Calculated properties

Task: estimate the DFT (PBE) result for MgMn3Se4 (P-4m2).
Answer: largest single-site spin moment (m_max) 3.958 μ_B

Task: estimate the DFT (PBEsol) result for VMoN2 (P4/mmm) (remark: doubtful).
Answer: largest single-site spin moment (m_max) 0.271 μ_B

Q: What does HSE06 hybrid DFT give for VSnS4 (P3m1) (-2.25% biaxial strain in the (0001) plane)?
A: The largest single-site spin moment (m_max) is 1.284 μ_B.

Task: estimate the vdW-DF result for CdCuAl4O8 (F-43m) (+2% biaxial strain in the (001) plane, other dimensions held).
Answer: largest single-site spin moment (m_max) 0.574 μ_B

Task: estimate the DFT (PBEsol) result for Mn2ZrPbO6 (R3).
Answer: largest single-site spin moment (m_max) 4.163 μ_B

Measurements on MnTiO3 (R-3) find an ordered moment of 4.55 μB (I, for Mn, neutron diffraction).
Q: What does r2SCAN meta-GGA give for pyrophanite (manganese metatitanate) (R-3)?
A: The largest single-site spin moment (m_max) is 4.480 μ_B.

Task: estimate the HSE06 hybrid DFT result for Li7Mn4CoO12 (C2) (remark: not the ground state).
Answer: largest single-site spin moment (m_max) 3.709 μ_B

Q: What does DFT-LDA give for a sheet of CrGeTe3 (-2.4% biaxial strain in its plane) (remark: doubtful: the k-mesh, or the interpolation on it, may be too coarse)?
A: The largest single-site spin moment (m_max) is 3.148 μ_B.

Q: What does PBE+U give for K2CdFeF6 (P4/mmm)?
A: The largest single-site spin moment (m_max) is 3.770 μ_B.

Q: What does rVV10+U give for BaPbFeBiO6 (F-43m)?
A: The largest single-site spin moment (m_max) is 3.350 μ_B.

Q: What does HSE06 hybrid DFT give for V2GeO4F2 (Pnma) (+1% biaxial strain in the (100) plane)?
A: The largest single-site spin moment (m_max) is 1.521 μ_B.

Q: What does DFT (PBEsol) give for La2InFeO6 (R-3)?
A: The largest single-site spin moment (m_max) is 3.957 μ_B.

Q: What does DFT (PBE) give for Zr2CoGa8 (P4/mmm)?
A: The largest single-site spin moment (m_max) is 0.000 μ_B.

Q: What does DFT-LDA give for BiMn2ScO6 (R3) (-2.4% biaxial strain in the (0001) plane)?
A: The largest single-site spin moment (m_max) is 4.313 μ_B.

Q: What does HSE06 hybrid DFT give for Ba2CuMoSe6 (I4/m)?
A: The largest single-site spin moment (m_max) is 1.489 μ_B.

In experiments on MnTe (P63/mmc), the ordered moment is 4.62 μB (for Mn, at 2 K, by neutron diffraction, on a single crystal).
Task: estimate the DFT (PBEsol) result for MnTe (manganese monotelluride) (P63/mmc).
Answer: largest single-site spin moment (m_max) 3.573 μ_B

Q: What does DFT (PBE) give for CrNiP (Pnma)?
A: The largest single-site spin moment (m_max) is 2.410 μ_B.

When unstrained NiO (rhombohedral, R-3m) is measured, the ordered moment is 2 μB (for Ni, neutron diffraction).
Q: What does AM05 give for NiO (nickelous oxide) (R-3m) (+3% biaxial strain in the (0001) plane)?
A: The largest single-site spin moment (m_max) is 1.274 μ_B.

Experimentally, unstrained AgCrS2 (R3m) has an ordered moment of 2.66 μB (for Cr, 1.5 K, neutron powder diffraction).
Q: What does r2SCAN meta-GGA give for AgCrS2 (R3m) (-1% uniaxial strain along [0001])?
A: The largest single-site spin moment (m_max) is 3.044 μ_B, the E_strain is 0.818 meV per atom and the uniaxial stress (tension positive) is -1.400 GPa.

Task: estimate the DFT (PBE) result for Ca3Fe4Ga4 (I-43m).
Answer: largest single-site spin moment (m_max) 1.800 μ_B

Q: What does HSEsol give for Sr3CdIrO6 (R-3c)?
A: The largest single-site spin moment (m_max) is 0.456 μ_B.

Q: What does PBE+U give for CuZnV2O7 (C2)?
A: The largest single-site spin moment (m_max) is 0.590 μ_B.

Q: What does DFT (PBEsol) give for NaCoZr2Cl11 (C2/m)?
A: The largest single-site spin moment (m_max) is 2.425 μ_B.

In the lab, EuFe2As2 (I4/mmm) shows an ordered moment of 6.8 μB (for Eu, in the orthorhombic phase that it takes on cooling).
Task: estimate the DFT (PBE) result for EuFe2As2 (europium iron arsenide) (I4/mmm).
Answer: largest single-site spin moment (m_max) 6.510 μ_B

Q: What does MS2 give for VSe2 (vanadium(IV) selenide) (P-3m1) (remark: doubtful)?
A: The largest single-site spin moment (m_max) is 1.066 μ_B.

Task: estimate the DFT (PBE) result for Ti5MnSb2 (I4/mcm).
Answer: largest single-site spin moment (m_max) 0.960 μ_B

Task: estimate the r2SCAN meta-GGA result for CsNiI3 (P63/mmc).
Answer: largest single-site spin moment (m_max) 1.413 μ_B

Q: What does r2SCAN meta-GGA give for Ag2Cr3NbO8 (R-3m)?
A: The largest single-site spin moment (m_max) is 2.940 μ_B.

Experiment gives InMnO3 (P63cm) an ordered moment of 3.25 μB (for Mn, at 1.5 K, by neutron diffraction, on a powder).
Q: What does HSE06 hybrid DFT give for InMnO3 (P63/mmc) (-1.6% biaxial strain in the (0001) plane) (remark: not the ground state)?
A: The largest single-site spin moment (m_max) is 3.305 μ_B.

Q: What does r2SCAN meta-GGA give for CaCo2Si2O8 (P1)?
A: The largest single-site spin moment (m_max) is 3.020 μ_B.

Q: What does DFT (PBEsol) give for IrCo2Al (P4/mmm) (remark: doubtful)?
A: The largest single-site spin moment (m_max) is 0.340 μ_B.

Task: estimate the optB88-vdW result for MnSb2Se4 (C2/m) (spins alternating (001) planes).
Answer: largest single-site spin moment (m_max) 4.183 μ_B